DFT results

[r²SCAN] ordered Ta0.5Nb0.5MoAl6 (Pmmm), W at the Mo position, 1 in 4 (remark: doubtful: the cells may differ in a second way, such as a distortion that only some of them made, so their differences needn't come from the stated change): D(E) averaged from about 0.4 eV below to about 0.4 eV above EF = 0.258 states/eV per atom
[r²SCAN] LaIrSi3 (I4mm), Al at the Si position (5-fold site), 6.67% Al: D(E) averaged from about 0.4 eV below to about 0.4 eV above EF = 0.288 states/eV per atom
[GGA-PBEsol] YHg (Pm-3m), neutral O in an interstitial position, 32-atom cell: D(E) averaged from about 0.4 eV below to about 0.4 eV above EF = 0.833 states/eV per atom
[r²SCAN] ZrNbO4 (P-4m2), neutral O vacancy (4-fold site), 24-atom cell (remark: doubtful): D(E) averaged from about 0.4 eV below to about 0.4 eV above EF = 0.311 states/eV per atom
[optB88-vdW] SrPd2Ge2 (I4/mmm): D(E) averaged from about 0.4 eV below to about 0.4 eV above EF = 0.546 states/eV per atom
[GGA-PBEsol] Ti4HgPbC2 (P-6m2), Ga at the Pb position, 1 in 4: D(E) averaged from about 0.4 eV below to about 0.4 eV above EF = 0.483 states/eV per atom
[GGA-PBE] rock-salt TiN, Mo at the Ti position, 1 in 16: D(E) averaged from about 0.4 eV below to about 0.4 eV above EF = 0.431 states/eV per atom
[r²SCAN+rVV10] MnFe2Pt4Ni5 (P4mm): D(E) averaged from about 0.4 eV below to about 0.4 eV above EF = 0.557 states/eV per atom, spin polarization ratio near the Fermi energy = -40.45 %, maximum spin magnetic moment on a single atom = 3.791 μ_B
[DFT-LDA] Li (R-3m), neutral Li interstitial, under +2% of biaxial strain in the (111) plane, 36-atom cell: D(E) averaged from about 0.4 eV below to about 0.4 eV above EF = 0.454 states/eV per atom
[GGA-PBE] fluorite-type CoSi2 (Fm-3m), Cu substituting for Co, 1 in 8: D(E) averaged from about 0.4 eV below to about 0.4 eV above EF = 0.263 states/eV per atom
[WC] Li3TlTeSe2 (P4/mmm): D(E) averaged from about 0.4 eV below to about 0.4 eV above EF = 0.288 states/eV per atom
[GGA-PBE] ZrTiSi4 (F222): D(E) averaged from about 0.4 eV below to about 0.4 eV above EF = 0.361 states/eV per atom
[r²SCAN] ordered Sn0.25Ge0.75 (Fmm2), neutral Sn vacancy, 32-atom cell: D(E) averaged from about 0.4 eV below to about 0.4 eV above EF = 0.211 states/eV per atom
[GGA-PBEsol] TiNbH4 (R-3m), neutral H vacancy (4-fold site), 24-atom cell: D(E) averaged from about 0.4 eV below to about 0.4 eV above EF = 0.420 states/eV per atom
[GGA-PBE] HfZrVSe6, isolated sheet: D(E) averaged from about 0.4 eV below to about 0.4 eV above EF = 0.441 states/eV per atom, spin polarization ratio near the Fermi energy = 73.36 %, maximum spin magnetic moment on a single atom = 1.188 μ_B, E_mix (reference: Hf2VSe6 and Zr2VSe6 sheets of the same type) = -0.022 meV atom⁻¹
[GGA-PBE] orthorhombic PdGe, (0 1 0) surface, 3.6 Å film: D(E) averaged from about 0.4 eV below to about 0.4 eV above EF = 0.508 states/eV per atom
[PW91] TiCoNiAl (P4mm): D(E) averaged from about 0.4 eV below to about 0.4 eV above EF = 0.791 states/eV per atom, spin polarization ratio near the Fermi energy = 5.85 %, maximum spin magnetic moment on a single atom = 0.741 μ_B
[r²SCAN] Ta3CN2 (Amm2) (remark: doubtful: the average over energy may be far from the value at the Fermi level itself, and can even change the other way): D(E) averaged from about 0.4 eV below to about 0.4 eV above EF = 0.221 states/eV per atom
[GGA-PBE] YCo4Si (P-6m2): D(E) averaged from about 0.4 eV below to about 0.4 eV above EF = 1.153 states/eV per atom, spin polarization ratio near the Fermi energy = -55.51 %, maximum spin magnetic moment on a single atom = 1.490 μ_B; vs observed: YCo4Si (hexagonal CaCu5-type, P6/mmm): ordered moment = 0.56 μB (for Co, 5 K, powder neutron diffraction)
[GGA-PBE] NaCl-type ZrAs, neutral O in an interstitial position, 32-atom cell: D(E) averaged from about 0.4 eV below to about 0.4 eV above EF = 0.544 states/eV per atom
[r²SCAN] RuCo (P3m1): D(E) averaged from about 0.4 eV below to about 0.4 eV above EF = 1.033 states/eV per atom, spin polarization ratio near the Fermi energy = -10.81 %, maximum spin magnetic moment on a single atom = 1.914 μ_B
[GGA-PBE] face-centered cubic Ir: D(E) averaged from about 0.4 eV below to about 0.4 eV above EF = 0.989 states/eV per atom
[GGA-PBEsol] ordered Sn0.75Ge0.25 (P-4m2), neutral Ge vacancy, under -1.6% of biaxial strain in the (001) plane, 32-atom cell: D(E) averaged from about 0.4 eV below to about 0.4 eV above EF = 0.309 states/eV per atom
[GGA-PBE] CuAl7 (Cmmm), neutral Cu-on-Al antisite (next to 12 Al), 32-atom cell: D(E) averaged from about 0.4 eV below to about 0.4 eV above EF = 0.385 states/eV per atom